DFT results

At the DFT (PBEsol) level, Ba4GeTeIBr in P2/m, No. 10 shows a volume of 40.3 Å³/atom.
According to rVV10, CClSb in I4mm, No. 107 has a volume of 34.3 Å³/atom.
According to HSE06 hybrid DFT, FeB-type titanium monosilicide in Pnma, No. 62 has a volume of 14.6 Å³/atom.
At the r2SCAN meta-GGA level, Fe3Al2Si4 in Cmcm, No. 63 shows a volume of 12.2 Å³/atom. When it is measured, the volume is 12.81 Å³/atom (293 K, diffraction).
At the MACE-MPA-0 (machine-learned potential) level, Ga2AlB2As5 in P1 shows a volume of 19.4 Å³/atom.
At the SevenNet-0 (machine-learned potential) level, Pd5AgSe in P4/mmm shows a volume of 16.6 Å³/atom.
According to EAM (force field), B2 nickel monoaluminide has a volume of 13.3 Å³/atom. Measurements on it find a volume of 11.96 Å³/atom (diffraction).
According to DFT (PBEsol), Mo3Ag in Pm-3n, No. 223 has a volume of 15.5 Å³/atom.
At the rev-vdW-DF2 level, HfSn2S6 in P-31m, No. 162 shows a volume of 23.1 Å³/atom.
At the DFT (PBEsol) level, Sc4CoAg2Ga in R-3m, No. 166 shows a volume of 17.9 Å³/atom.
At the PET-OMat-S (machine-learned potential) level, MgCdS2 in Pmc21 shows a volume of 24.6 Å³/atom.
According to DFT (PBEsol), Ca2GaTaO6 in I4/m has a volume of 11.5 Å³/atom.